crystal & space group & system & experimental value & method & remark & result \\
\hline
ordered Ta$_{0.5}$Nb$_{0.5}$VSi$_2$ & Pmmm & pressurized to 2.5 GPa & - & PBEsol & - & volume 14 Å³/atom \\
NaRbHI & P4mm & ε_[001] = +2%, uniaxial & - & PBE+D3 & - & strain energy 0.972 meV/atom; σ$_{uniaxial}$ (tensile > 0) 0.457 GPa \\
ordered W$_{0.5}$Mo$_{0.5}$O$_3$ & P4/mmm & - & - & PBEsol & - & volume 14 Å³/atom \\
ordered Ge$_{0.125}$Si$_{0.875}$ & Pm & ε_[001] = +1.2%, uniaxial & - & r2SCAN & - & lowest Γ-point phonon frequency excluding acoustic modes (imaginary reported as negative) 91.22 cm⁻¹ \\
Al$_2$CaCGe & P3m1 & - & - & PBEsol & - & density of states within about 0.2 eV of the Fermi energy 0.207 states/eV per atom \\
NbCrO$_4$ & Cmcm & - & NbCrO4 (alloy, P42/mnm): shear modulus 100 GPa, Young's modulus 253 GPa & SevenNet-0 (machine-learned potential) & - & Hill shear modulus 32.21 GPa; aggregate Young's modulus Y (VRH) 85.85 GPa; Poisson's ratio (Hill) 0.333; polycrystalline longitudinal sound velocity 5.444 km/s; aggregate shear-wave velocity V$_S$ 2.727 km/s; θ$_D$ from elastic constants 383.9 K \\
VTaS$_5$ & Pm & pressurized to 1 GPa & - & SCAN & doubtful & maximum site-projected spin moment 0.992 Bohr magnetons \\
InSc$_2$N$_3$ & P4/mmm & ε_[001] = +1.5%, uniaxial & - & r2SCAN & - & lowest Γ-point phonon frequency excluding acoustic modes (imaginary reported as negative) 93.89 cm⁻¹ \\
ordered LuGa$_{0.5}$Al$_{0.5}$O$_3$ & C2/m & - & - & MACE-MPA-0 (machine-learned potential) & without LO-TO splitting & highest optical phonon frequency at Γ 725 cm⁻¹ \\
V$_2$TiWO$_8$ & P2/m & - & - & MACE-MPA-0 (machine-learned potential) & - & volume 11 Å³/atom \\
Al$_4$Bi$_2$O$_9$ & Pbam & - & - & PBEsol & - & directionally averaged hole effective mass (harmonic mean) 1.909 m_0 \\
ordered Ga$_{0.5}$In$_{0.5}$N & Cm & - & - & r2SCAN & - & m$_e$* 0.07 m_0 \\